DFT (r2SCAN) run on calcite CaCO3 [R-3c], +0.8% biaxial strain in the (0001) plane finished: average electron effective mass = 1.77 m_0
DFT (PBE) run on orthorhombic CSi2O6 [C222] finished: formation energy per atom = -2.08 eV atom⁻¹
DFT (PBEsol) run on tetragonal Al4NPAs2 [P-42m] finished: theoretical density = 3.417 g/cm3, average nearest-neighbor distance ⟨d_NN⟩ = 2.149 Å, lattice parameter a = 5.276 Å, unit-cell parameter c = 5.285 Å, avg. 1NN shell distance (Al site) = 2.000 Å
DFT (PBE) run on orthorhombic MoRuN2 (molybdenum ruthenium nitride) [Cmc2_1], (001) biaxial strain, ε = -1% finished: N(E) within ~0.4 eV of E_F = 0.573 states/eV per atom, energy relative to the unstrained structure = 3.239 meV atom⁻¹, mean in-plane stress σ_∥ (positive = tensile) = -4.940 GPa
DFT (PBEsol) run on Hf3SnO8 [Pmmm] finished: calculated E_gap = 1.98 eV
DFT-LDA run on orthorhombic Co-Ni-Cu-Al compound CoNiCuAl3 [Cmcm] finished: N(E) within ~0.4 eV of E_F = 0.471 states/eV per atom
HSE06@PBE run on 4H-ZnSe finished: calculated min. direct gap = 2.410 eV; vs measured: ZnSe (F-43m): band gap = 2.7 eV (p-type)
PBE+D3(BJ)+SOC run on bcc In finished: N(E) within ~0.2 eV of E_F = 0.481 states/eV per atom, mean magnitude of the group velocity on the Fermi surface = 13.61 10⁵ m/s
SevenNet-l3i5 (machine-learned potential) run on monoclinic HfWMo2N4 (hafnium tungsten molybdenum nitride) [P2/m] finished: atomic volume = 10.5 Å^3/atom
DFT-LDA run on rhombohedral SbAlSe2Te [R3m] (remark: doubtful: the gap is so narrow that the bands may be inverted) finished: average electron effective mass = 0.22 m_0
MACE-MPA-0 (machine-learned potential) run on orthorhombic Hf-Ta compound Hf3Ta [Pmm2] finished: atomic volume = 21.3 Å^3/atom
DFT (PBEsol) run on cubic Cu8O2SeS [F-43m], (001) biaxial strain, ε = -3% finished: calculated E_gap = 0.85 eV
optB88-vdW run on IrRh2 [P-3m1], -0.8% biaxial strain in the (0001) plane finished: N(E) within ~0.2 eV of E_F = 1.224 states/eV per atom
DFT (PBE) run on rhombohedral Cs2RhCl3I3 [R3m] finished: formation energy per atom = -1.08 eV atom⁻¹
DFT (PBE) run on tetragonal HgBe2SeTe2 [I-4m2] finished: atomic volume = 24.9 Å^3/atom
r2SCAN+D3(BJ) run on rhombohedral MgZnNBr [R3m], under 1.5 GPa finished: harmonic mean of the directional hole effective masses = 0.681 m_0
PET-OMat-S (machine-learned potential) run on orthorhombic NbTi3Si2Ge2 [Pmmm] finished: arithmetic mean of the Voigt and Reuss shear moduli = 41.11 GPa, E_VRH = 111.3 GPa, ν_H = 0.354, isotropic aggregate V_P = 5.624 km s⁻¹, transverse sound velocity v_t of the polycrystalline aggregate = 2.674 km s⁻¹, θ_D^el = 356.8 K
SevenNet-0 (machine-learned potential) run on cubic Zr3InN4 (zirconium indium nitride) [Pm-3m] finished: arithmetic mean of the Voigt and Reuss shear moduli = 87.87 GPa, E_VRH = 235.5 GPa, elastic stiffness c11 = 437.1 GPa, elastic stiffness c12 = 149.4 GPa, elastic stiffness c44 = 62.45 GPa
MACE-MPA-0 (machine-learned potential) run on L12 Pd3Mn [Pm-3m] finished: atomic volume = 15.4 Å^3/atom; vs measured: Pd3Mn (I4/mmm): volume = 14.83 Å³/atom (diffraction)
DFT-LDA run on thortveitite-type Mn2P2O7 [C2/m], +1% biaxial strain in the (100) plane, other dimensions held finished: largest local magnetic moment (spin contribution) = 4.374 μB, energy relative to the unstrained structure = 1.846 meV atom⁻¹, mean in-plane stress σ_∥ (positive = tensile) = 2.930 GPa
DFT (PBE) run on trigonal Ta-W-Mo compound TaWMo [P3m1] finished: lattice parameter a = 3.039 Å, unit-cell parameter c = 6.441 Å, theoretical density = 14.85 g/cm3, average nearest-neighbor distance ⟨d_NN⟩ = 2.725 Å
PET-MAD-S 1.6 (machine-learned potential) run on rhombohedral Pb2ZrTiO6 (lead zirconium titanium oxide) [R3m], uniaxially strained by -2% along [0001] finished: energy relative to the unstrained structure = 2.952 meV atom⁻¹, uniaxial stress σ (positive in tension) = -3.491 GPa
MEAM (force field) run on MnFe2 [P-3m1], -4.5% biaxial strain in the (0001) plane finished: lowest zone-centre optic mode frequency (negative when imaginary) = 81.38 cm⁻¹
PET-OMat-S (machine-learned potential) run on rhombohedral LaRbO2 (lanthanum rubidium oxide) [R-3m], under 10 GPa finished: atomic volume = 20.6 Å^3/atom; vs measured: LaRbO2 (R-3m) at ambient pressure: volume = 19.82 Å³/atom (diffraction)
PBE+U run on Ba2GdRuO6 [C2/m] finished: atomic volume = 15.2 Å^3/atom
PBE0@PBE run on monoclinic Ag2PbO2 (silver lead oxide) [C2/c], (001) biaxial strain, ε = +3% finished: calculated min. direct gap = 3.578 eV
DFT (PBEsol) run on rhombohedral YTlO3 (yttrium thallium oxide) [R32] finished: calculated min. direct gap = 1.371 eV
DFT (r2SCAN) run on cubic Na4MoWO8 (sodium molybdenum tungsten oxide) [F-43m], uniaxially strained by +1.2% along [110] (remark: doubtful) finished: harmonic mean of the directional hole effective masses = 5.798 m_0
non-SCC DFTB (tight binding) run on orthorhombic tridymite (SiO2) [C222_1], under uniaxial strain of +1.6% in the [100] direction, other dimensions fixed (remark: without LO-TO splitting) finished: highest-frequency Γ mode without LO–TO splitting = 1245 cm⁻¹; vs measured: unstrained SiO2 (P42/mnm): highest zone-centre phonon = 966.2 cm⁻¹ (Raman)
HSE06@PBE run on wurtzite AlN, uniaxially strained by +1.2% along [0001] finished: calculated min. direct gap = 5.537 eV; vs measured: unstrained AlN (wurtzite, P63mc): band gap = 6.2 eV (300 K, direct)
DFT (r2SCAN) run on trigonal TiNb3C2N2 [P3m1], (0001) biaxial strain, ε = +0.5% finished: lattice parameter a = 3.012 Å, unit-cell parameter c = 22.56 Å, theoretical density = 7.094 g/cm3, average nearest-neighbor distance ⟨d_NN⟩ = 2.216 Å, shortest bond length from N to its first coordination sphere = 2.218 Å, longest N bond length in the first coordination shell = 2.298 Å
DFT-LDA run on rhombohedral ordered In0.6Ga0.4Sb [R3m], (0001) biaxial strain, ε = +1.5% finished: atomic volume = 32.2 Å^3/atom